{"formula": "La2CoSiO6", "sg": "P4/mmm", "xc": "HSEsol", "largest atomic spin magnetic moment [μB]": 0.944}
{"formula": "HfSe2", "case": "nanosheet", "xc": "revPBE", "E_vac − E_VBM [eV]": 5.30}
{"formula": "fluorite HfO2", "xc": "r2SCAN+rVV10", "computed minimum vertical band gap [eV]": 4.337, "experimental value": "HfO2 (monoclinic, P21/c): smallest direct gap = 5.61 eV (powder, 300 K, diffuse reflectance)"}
{"formula": "CoNi2B3", "sg": "C2/m", "case": "at 3 GPa", "xc": "DFT (LDA)", "V/N [Å3/atom]": 7.5}